DFT results

GaSc5N6 (space group C2/m, monoclinic) | DFT-PBEsol | V/N: 10.9 Å3/atom
Lu2Se3 (space group R-3m, rhombohedral) | rev-vdW-DF2 | V/N: 28.2 Å3/atom
NiAu2Cr (space group I-4m2, tetragonal), -3.6% uniaxial strain along [110] | DFT-r2SCAN | total magnetic moment per atom: 0.00 Bohr magnetons per atom
Pd9CoMn2 (space group P4/mmm, tetragonal) | PET-OMat-S (machine-learned potential) | polycrystalline shear modulus in the Voigt-Reuss-Hill approximation: 55.10 GPa | modulus of elasticity (Hill average): 146.8 GPa | elastic stiffness constant C11: 185.1 GPa | elastic stiffness constant C12: 127.0 GPa | elastic stiffness constant C13: 124.7 GPa | elastic stiffness constant C33: 183.9 GPa
Ga2ScBN4 (space group R3m, rhombohedral), on the lattice of ScAl2BN4 | rev-vdW-DF2 | direction-averaged hole mass mh (harmonic mean): 0.699 mₑ
NCl (space group P-1) | DD-RSH-CAM | calculated band gap: 7.44 eV
stannite-type SnCdCu2Se4, -3% uniaxial strain along [100] | DFT-PBEsol | strain energy: 2.335 meV per atom | longitudinal stress in uniaxial tension (+) or compression (−): -0.983 GPa
FeBr2 (space group C2/m, monoclinic), on the lattice of MnBr2 | r2SCAN+rVV10 | total magnetic moment per atom: 0.00 Bohr magnetons per atom; vs experiment: unstrained FeBr2 (P-3m1): saturation moment per atom = 1.416 μB (in a saturating field, 4.2 K, magnetization above the metamagnetic transition at 3.15 T)
LaMn2Si2N (space group Cmmm), +1% uniaxial strain along [100] | TM | calculated band gap: 0.00 eV
CdCaOS (space group P63mc, hexagonal), +1% uniaxial strain along [0001] | SCAN | CBM effective mass: 0.29 mₑ
Ni8Pt2FeMn5 (space group P-1, triclinic), -2% biaxial strain in the (001) plane | DFT-r2SCAN (remark: doubtful: this method may have relaxed the cell to another structure than the given one) | V/N: 12.1 Å3/atom
C20H16 (space group P-1), at 4.5 GPa | r2SCAN+D3(BJ) (remark: doubtful) | CBM effective mass: 2.99 mₑ
SnGaPt2 (space group Fdd2, orthorhombic) | MACE-MPA-0 (machine-learned potential) | V/N: 19.0 Å3/atom
Ga2Ti6Se (space group Fm-3m, cubic) | SG4 (remark: doubtful: the gap is so narrow that the bands may be inverted) | CBM effective mass: 0.92 mₑ
La2InO2 (space group I4/mmm) | DFT-r2SCAN | formation energy from the elements: -2.62 eV/atom
AgCaS2 (space group P4/mmm, tetragonal) | DFT-r2SCAN | formation energy from the elements: -1.17 eV/atom